Compound	Space group	Case	Method	Remark	Result	experimental value
GeTiCSn	R3m	-	rVV10	-	DOS near E_F (about ±0.2 eV) 0.654 states/eV per atom; ⟨v_F⟩ 4.381 10⁵ m/s	-
Al1 Ga1 In1 Sb3	Imm2, orthorhombic	-	HSE06@PBE	-	calculated band gap E_g 0.8 eV	-
CdHgZn3S5	R3m	-	SevenNet-l3i5+D3(BJ) (machine-learned potential)	-	heat of formation -0.7 eV/atom	-
ordered PtPdGe0.5Si1.5	Pm, monoclinic	(001)-plane biaxial strain: +0.5%	PBE	-	DOS near E_F (about ±0.2 eV) 0.279 states/eV per atom; energy relative to the unstrained structure 0.387 meV/atom; avg. in-plane stress (+ = tension) 0.987 GPa	-
Co4 La2 Mg17	I-42m, tetragonal	-	PBE	-	heat of formation 0.0 eV/atom	-
InSe	-	sheet, +1% biaxial strain in its plane	PBE	-	lowest zone-center optical phonon frequency (negative if imaginary) 36.67 cm⁻¹	-
Ge1 O5 Pb3	I4/mcm, tetragonal	-	PBEsol	-	mean atomic volume 15 A^3/atom	Ge1 O5 Pb3 (P21): volume 16.69 Å³/atom (diffraction)
W3Fe	R-3m	-	PET-OMat-S (machine-learned potential)	without LO-TO splitting	top zone-centre optical mode 229 cm⁻¹	-
Al2 Rh1 Ti1	I4/mmm, tetragonal	-	PBEsol	-	total magnetic moment per atom 0.3 μ_B/atom	-
Cu4 Ti1 W1	F-43m, cubic	-	PET-OMat-S (machine-learned potential)	-	heat of formation 0.2 eV/atom	-
Al4 Co1 Rh2 Ru1	P4mm, tetragonal	(001)-plane biaxial strain: -1.5%	PBE	-	DOS near E_F (about ±0.2 eV) 0.296 states/eV per atom; energy relative to the unstrained structure 6.357 meV/atom; avg. in-plane stress (+ = tension) -5.568 GPa	-
As2 Ge2 S2 Te3	Cm, monoclinic	-	PET-OMat-S (machine-learned potential)	without LO-TO splitting	top zone-centre optical mode 330 cm⁻¹	-